DFT results

neighborite (sodium magnesium trifluoride) | r2SCAN | lattice constant a: 5.468 Å | lattice constant b: 7.590 Å | lattice constant c: 5.294 Å | density: 3.153 g/cm³ | mean distance to the nearest neighbour: 2.032 Å | shortest distance between two atoms: 1.972 Å; vs expt.: a = 5.485, b = 7.656, c = 5.349 Å (225 K, diffraction, on the paper's own axes), density 3.06 g/cm³ (neighborite, calculated from X-ray cell)
BaZrAg2Sb4 [P4mm] | LDA | lattice constant a: 4.249 Å | lattice constant c: 10.97 Å
LuTe (lutetium monotelluride) [P63/mmc], substitutional I on the Te site (I_Te), 5.56% I-doped | PBEsol | lattice constant a: 3.977 Å | lattice constant c: 7.714 Å | mean distance from the doped site to its 6 nearest neighbours: 3.023 Å | change in volume per atom: -0.142 %
InAl5As6 [Cm], substitutional Zn on the Al site (Zn_Al) (site 1 of 5), 10% Zn-doped | PBEsol | lattice constant a: 15.12 Å | lattice constant b: 4.012 Å | lattice constant c: 9.709 Å | mean distance from the doped site to its 4 nearest neighbours: 2.448 Å | change in volume per atom: -0.437 %
TaWS2Se2 [P-6m2], substitutional P on the S site (P_S), 1/8 substitution | PBE+D3(BJ) | lattice constant a: 3.291 Å | lattice constant c: 12.28 Å | mean distance from the doped site to its 3 nearest neighbours: 2.447 Å | change in volume per atom: -0.640 %
Na2Mn3O7 [P-1] | PBEsol | lattice constant a: 6.714 Å | lattice constant b: 6.782 Å | lattice constant c: 7.507 Å; vs expt.: a = 6.656, b = 6.835, c = 7.522 Å (295 K, laboratory powder XRD, on the paper's own axes)
IrCo2CuAl4 [R-3m], Au substituting for Cu, 1 in 4 | PBEsol | lattice constant a: 4.128 Å | lattice constant c: 20.24 Å | mean distance from the doped site to its 8 nearest neighbours: 2.601 Å | change in volume per atom: 1.456 %
MoTe4Br [P-1], P substituting for Te (site 1 of 4), 1 in 16 | r2SCAN+D3(BJ) | lattice constant a: 6.875 Å | lattice constant b: 7.733 Å | lattice constant c: 7.871 Å | mean distance from the doped site to its 4 nearest neighbours: 2.648 Å | change in volume per atom: -2.006 %
ordered In0.5Al0.5P [R3m] | PBE | lattice constant a: 4.050 Å | lattice constant c: 79.57 Å
sphalerite-type cadmium(II) telluride, substitutional In on the Cd site (In_Cd), 1/16 substitution | PBEsol | lattice constant a: 6.524 Å | mean distance from the doped site to its 4 nearest neighbours: 2.918 Å | change in volume per atom: 1.284 %
LiCaSb [P4/nmm], substitutional Bi on the Sb site (Bi_Sb), 1 in every 8, with +1% equibiaxial strain parallel to (001) in the ordered crystal's frame | PBEsol | lattice constant a: 4.525 Å | lattice constant c: 7.237 Å | mean distance from the doped site to its 9 nearest neighbours: 3.086 Å | change in volume per atom: 0.488 %
BaCuGaP2 [I-4m2], substitutional Ge on the Ga site (Ge_Ga), 1/5 substitution | PBE | lattice constant a: 3.998 Å | lattice constant c: 13.19 Å | mean distance from the doped site to its 4 nearest neighbours: 2.472 Å | change in volume per atom: 0.801 %
CuAu-ordered In0.5Ga0.5Sb [P-4m2], substitutional Ru on the Ga site (Ru_Ga), 1/8 substitution | PBE | lattice constant a: 4.538 Å | lattice constant c: 6.411 Å | mean distance from the doped site to its 4 nearest neighbours: 2.569 Å | change in volume per atom: -0.739 %
Si2CGe [P3m1] | PBEsol | lattice constant a: 3.420 Å | lattice constant c: 5.923 Å
cubic strontium hafnium oxide [Pm-3m], substitutional vanadium on the Hf site, 1/8 substitution | r2SCAN | lattice constant a: 4.077 Å | change in volume per atom: -2.087 %
YSc2AlN4 [Cm] | PBEsol | lattice constant a: 10.45 Å | lattice constant b: 3.152 Å | lattice constant c: 5.595 Å | density: 4.772 g/cm³ | mean distance to the nearest neighbour: 2.144 Å | β of the conventional cell: 98.66 °
CrVO3 [R32], substitutional Mg on the Cr site (Mg_Cr), 1/8 substitution | PBE | lattice constant a: 4.938 Å | lattice constant c: 14.01 Å | mean distance from the doped site to its 6 nearest neighbours: 2.081 Å | change in volume per atom: 0.252 %
VMoC [Cm], Nb substituting for V, under +1% of biaxial strain in the (11-20) plane, 25% Nb | PBE | lattice constant a: 5.217 Å | lattice constant b: 3.015 Å | lattice constant c: 4.622 Å | mean distance from the doped site to its 3 nearest neighbours: 2.133 Å | change in volume per atom: 1.696 %
Ga5Al3Se6S2 [P3m1] | PBE+D3(BJ) | lattice constant a: 3.711 Å | lattice constant c: 31.84 Å
Cd2Mn3Te5 [R3m] | PBEsol (remark: not the ground state) | lattice constant a: 4.505 Å | lattice constant c: 54.49 Å | density: 5.345 g/cm³ | mean distance to the nearest neighbour: 2.719 Å | shortest distance between two atoms: 2.681 Å
ordered Ga0.8Al0.2Sb [Imm2] | r2SCAN | lattice constant a: 4.350 Å | lattice constant b: 21.73 Å | lattice constant c: 6.136 Å | density: 5.237 g/cm³ | mean distance to the nearest neighbour: 2.658 Å | mean distance from Sb to its 4 nearest neighbours: 2.661 Å
TiCrO4 [Cmmm] | PBE | lattice constant a: 6.451 Å | lattice constant b: 6.483 Å | lattice constant c: 2.937 Å | density: 4.431 g/cm³ | mean distance to the nearest neighbour: 1.929 Å | shortest distance between two atoms: 1.914 Å
MoReS4 [C2/m] | PBE+D3(BJ) | lattice constant a: 24.68 Å | lattice constant b: 3.115 Å | lattice constant c: 5.444 Å | density: 6.674 g/cm³ | mean distance to the nearest neighbour: 2.387 Å | β of the conventional cell: 102.6 °
GaIn3N4 [P-43m] | PBE | lattice constant a: 4.925 Å
2H-tungsten(IV) selenide [P63/mmc], substitutional S on the Se site (S_Se), 1/16 substitution | PBE+D3(BJ) | lattice constant a: 3.272 Å | lattice constant c: 12.76 Å | mean distance from the doped site to its 3 nearest neighbours: 2.411 Å | change in volume per atom: -0.697 %
FeB-type LaSi [Pnma] | PBEsol | lattice constant a: 8.356 Å | lattice constant b: 3.962 Å | lattice constant c: 5.983 Å; vs expt.: a = 8.392, b = 3.999, c = 6.062 Å (X-ray diffraction, on the paper's own axes)
ordered Sn0.5Si0.5O2 [C2] | PBE | lattice constant a: 9.142 Å | lattice constant b: 5.272 Å | lattice constant c: 9.176 Å | density: 3.167 g/cm³ | mean distance to the nearest neighbour: 1.768 Å | β of the conventional cell: 91.69 °
RuNi6Al7 [P4/mmm] | PBE | lattice constant a: 2.950 Å | lattice constant c: 19.88 Å
Zn6S4SeTe [P3m1] | PBEsol | lattice constant a: 3.900 Å | lattice constant c: 19.23 Å
CoNiCu [P3m1], substitutional Mn on the Cu site (Mn_Cu), 25% Mn-doped | PBEsol | lattice constant a: 2.479 Å | lattice constant c: 6.082 Å | mean distance from the doped site to its 12 nearest neighbours: 2.495 Å | change in volume per atom: 0.987 %
RbBiO3 [Pm-3m] | PBEsol | lattice constant a: 4.260 Å | density: 7.353 g/cm³ | mean distance to the nearest neighbour: 2.307 Å | mean distance from Bi to its 6 nearest neighbours: 2.130 Å
GaAlPAs [P3m1] | r2SCAN | lattice constant a: 3.927 Å | lattice constant c: 12.92 Å